Sc2Ge2Se2S3 (P3m1), +0.5% biaxial strain in the (0001) plane | LDA | average volume per atom: 20.6 Å³/atom
AlPt$_{3}$ (Pm$\bar{3}$m, #221) | optB88-vdW | average volume per atom: 15.2 Å³/atom
WMoSe4 (P-6m2), +1.5% biaxial strain in the (0001) plane | GFN1-xTB (tight binding) | average volume per atom: 19.9 Å³/atom
MoReS$_{6}$ (P4/m, #83), under 4 GPa pressure | PBEsol | average volume per atom: 19.6 Å³/atom
B2 CuPd | SCAN | average volume per atom: 13.0 Å³/atom; vs experiment: volume = 13.34 Å³/atom (diffraction)
willemite-II Si$_{3}$N$_{4}$, (111)-plane biaxial strain: -1% | SevenNet-l3i5+D3(BJ) (machine-learned potential) | average volume per atom: 9.4 Å³/atom; vs experiment: unstrained Si3N4 (P63/m): volume = 10.40 Å³/atom (295 K, diffraction)
CO$_{2}$ (P6$_{2}$22, #180) | PET-OMat-S (machine-learned potential) | average volume per atom: 8.3 Å³/atom; vs experiment: CO2 (Pa-3): volume = 14.82 Å³/atom (150 K, diffraction)
TaNb2VO10 (Pm), at 12 GPa | PBEsol | average volume per atom: 12.6 Å³/atom
BN (Fm$\bar{3}$m, #225) | LDA | average volume per atom: 5.2 Å³/atom; vs experiment: BN (F-43m): volume = 5.91 Å³/atom (diffraction)
GaPb$_{3}$ (Fm$\bar{3}$m, #225) | PBE | average volume per atom: 29.3 Å³/atom
CsVBr3 (P63/mmc) | PBEsol | average volume per atom: 30.8 Å³/atom; vs experiment: volume = 31.36 Å³/atom (diffraction)
In$_{3}$BN$_{4}$ (P3m1, #156) | SevenNet-0 (machine-learned potential) | average volume per atom: 13.7 Å³/atom
spinel CuCr$_{2}$Se$_{4}$ | PBEsol | average volume per atom: 19.1 Å³/atom; vs experiment: volume = 19.72 Å³/atom (293 K, diffraction)
Mg4SSeTe2 (P-42m), -0.5% (001) biaxial strain | SCAN | average volume per atom: 28.4 Å³/atom
W$_{3}$MoO$_{12}$ (P4/mmm, #123), uniaxial strain ε = -3% along [001] | PBEsol | average volume per atom: 13.4 Å³/atom
SrCu$_{2}$Ge$_{2}$ (I4/mmm, #139) | WC | average volume per atom: 18.2 Å³/atom